At the r2SCAN level, Sc3S4 in I4/mmm shows a density of states within about 0.2 eV of the Fermi level of 0.274 states/eV per atom.
At the PBEsol level, Ti4AuAsC2 in P-6m2 (remark: without LO-TO splitting) shows a highest zone-center phonon frequency of 622 cm-1.
At the PBEsol level, Fr2AsOCl5 in I4mm (remark: doubtful: two programs disagree under PBEsol) shows a mean electron effective mass of 0.77 m_e.
According to SCAN, VCoSi in P-62m has a density of states within about 0.2 eV of the Fermi level of 0.738 states/eV per atom, a spin polarisation near the Fermi level of 23.53 % and a largest spin moment on one atom of 1.001 μB.
According to r2SCAN, Nb2RuMo2 in I4/mmm has a resistivity times mean free path, ρλ (along c) of 14.19 10⁻¹⁶ Ω m².
According to r2SCAN, BaPdP in P-6m2 has a resistivity from phonons at 300 K (in the basal plane) of 20.27 μΩ cm, a resistivity from phonons at 300 K (along c) of 582.6 μΩ cm, an electron-phonon coupling constant λ of 0.494 and an electrons' mean free path at 300 K of 6.054 nm.
According to sX-LDA, YSc2InN4 in Pmmm (+2.25% biaxial strain in (010), no Poisson relaxation) has a calculated band gap of 1.5 eV.
According to HSE12s, TaRu5 in Amm2 has a volume of 14 Å³/atom.
According to r2SCAN-L, TiHfZn4 in F-43m has a density of states within about 0.2 eV of the Fermi level of 0.453 states/eV per atom and a spin polarisation near the Fermi level of 5.44 %.
According to HSE06, lithium aluminum telluride (LiAlTe2) in P3m1 has a calculated band gap of 1.2 eV.
According to PET-OMat-S (machine-learned potential), Hf2CSn MAX phase (sheared by +2.25% between the [1-100] and [0001] axes) has a lowest optical phonon at the zone centre (negative if imaginary) of 50.39 cm⁻¹.
At the PBEsol level, Rb2Zn2AsSb in P-6m2 (at the lattice parameters of K2Zn2AsSb) shows a calculated band gap of 0.0 eV.
At the PBEsol level, wurtzite MgTe in P63mc shows a volume of 33 Å³/atom. In experiments on it, the volume is 33.00 Å³/atom (diffraction).
According to SevenNet-l3i5 (machine-learned potential), InLuZn in P-62m has a lowest optical phonon at the zone centre (negative if imaginary) of 57.47 cm⁻¹.
According to DD-r2SCANH, AgInSnTe4 in I-4 has a calculated smallest direct gap of 1.381 eV.
According to LDA, copper indium sulfide (CuInS2) in R3m has a formation energy of -0.5 eV/atom. Measurements on CuInS2 (I-42d) find a formation enthalpy of -221.7 kJ/mol.
According to r2SCAN, CaHfN2 in R-3m has a volume of 13 Å³/atom.
According to PBEsol, Hf3TaPd2 in P4mm (at the lattice parameters of Hf3ZrPd2) has a density of states within about 0.2 eV of the Fermi level of 0.650 states/eV per atom, a Drude plasma energy (mean over directions) of 3.658 eV, a Drude plasma energy (in the basal plane) of 4.062 eV, a Drude plasma energy (along c) of 2.671 eV, a resistivity times mean free path, ρλ (mean over directions) of 16.02 10⁻¹⁶ Ω m² and a resistivity times mean free path, ρλ (in the basal plane) of 12.70 10⁻¹⁶ Ω m².
According to HSE06, Li2CdTiO4 in I-4 has a calculated band gap of 4.7 eV.
According to PBEsol, Rh2Co3Ni in C2/m (-1% [001] uniaxial strain) has a density of states within about 0.2 eV of the Fermi level of 1.337 states/eV per atom, a spin polarisation near the Fermi level of -17.17 %, a largest spin moment on one atom of 1.813 μB, an energy relative to the unstrained cell of 0.688 meV/atom and a uniaxial stress, positive in tension of -1.996 GPa.
According to r2SCAN, ScCuCoGa in F-43m (at the lattice parameters of ScIrCoGa) has a density of states within about 0.2 eV of the Fermi level of 0.361 states/eV per atom, a mean Fermi velocity of 4.714 10⁵ m/s, a spin polarisation near the Fermi level of 16.45 %, a largest spin moment on one atom of 1.630 μB, a Drude plasma energy (mean over directions) of 4.087 eV and a resistivity times mean free path, ρλ (mean over directions) of 16.55 10⁻¹⁶ Ω m².
At the PET-OMat-S (machine-learned potential) level, MoNiAu2 in P4mm (remark: without LO-TO splitting) shows a highest zone-center phonon frequency of 237 cm-1.
According to PBEsol, RbSrMgIn in F-43m has a bulk modulus of 17 GPa.
According to r2SCAN, Ta3Sn in Cmcm has a density of states within about 0.2 eV of the Fermi level of 0.741 states/eV per atom.